Simulation summary

LAK run on rock-salt titanium(IV) carbide (Fm-3m) finished: Poisson's ratio (Hill average) = 0.203, longitudinal speed of sound in a polycrystal = 10.33 km/s, transverse speed of sound in a polycrystal = 6.304 km/s, elastic Debye temperature = 951.1 K; vs observed: Poisson's ratio 0.182 (rock salt), longitudinal speed of sound 10.03 km/s (298 K), transverse speed of sound 6.1 km/s (ceramic, 96% dense, pulse-echo ultrasonic), Debye temperature 940 K (from elastic constants)
BLYP run on NbN (Fm-3m) finished: Poisson's ratio (Hill average) = 0.331, longitudinal speed of sound in a polycrystal = 7.280 km/s, transverse speed of sound in a polycrystal = 3.663 km/s, elastic Debye temperature = 544.9 K; vs observed: Poisson's ratio 0.26 (sound velocity), Debye temperature 363 K (calorimetric, heat capacity); NbN (hexagonal epsilon-NbN, P63/mmc): longitudinal speed of sound 8.77 km/s (ceramic, 300 K, ultrasonic interferometry), transverse speed of sound 4.91 km/s (ceramic, 300 K, ultrasonic interferometry)
WC run on L12 Ag3Au (Pm-3m), on the lattice of Ag3In finished: Poisson's ratio (Hill average) = 0.365, longitudinal speed of sound in a polycrystal = 3.299 km/s, transverse speed of sound in a polycrystal = 1.521 km/s, elastic Debye temperature = 194.4 K
r2SCAN+rVV10 run on cubic CoMo (Pm-3m) (remark: not the ground state; doubtful) finished: Poisson's ratio (Hill average) = 0.398
rev-vdW-DF2 run on cubic MoZn3 (Pm-3m) finished: Poisson's ratio (Hill average) = 0.270, longitudinal speed of sound in a polycrystal = 5.378 km/s, transverse speed of sound in a polycrystal = 3.020 km/s, elastic Debye temperature = 413.3 K
optB88-vdW run on rock-salt indium mononitride (Fm-3m) finished: Poisson's ratio (Hill average) = 0.252, longitudinal speed of sound in a polycrystal = 5.936 km/s, transverse speed of sound in a polycrystal = 3.419 km/s, elastic Debye temperature = 480.7 K; vs observed: InN (P63mc): Debye temperature 660 K (calorimetric, fit over narrow temperature range, heat capacity Debye fit)
r²SCAN run on TiO2 (Fd-3m) finished: Poisson's ratio (Hill average) = 0.224, longitudinal speed of sound in a polycrystal = 7.854 km/s, transverse speed of sound in a polycrystal = 4.682 km/s, elastic Debye temperature = 669.6 K; vs observed: TiO2 (P42/mnm): Poisson's ratio 0.28 (296 K, purity 99.6%, sample density 4.01 g/cm3); TiO2 (phase not stated): longitudinal speed of sound 9.26 km/s (298 K), transverse speed of sound 5.13 km/s (298 K); TiO2 (rutile, P42/mnm): Debye temperature 752 K (350 to 700 K, calorimetric, average from high-temperature heat capacity, heat capacity Debye fit)
PBE run on cubic perovskite yttrium monoaluminate finished: Poisson's ratio (Hill average) = 0.221, longitudinal speed of sound in a polycrystal = 8.479 km/s, transverse speed of sound in a polycrystal = 5.073 km/s, elastic Debye temperature = 769.7 K; vs observed: YAlO3 (Pnma): longitudinal speed of sound 8.127 km/s (isotropic value from measured K); YAlO3 (perovskite structure, Pnma): transverse speed of sound 4.57 km/s (polycrystal)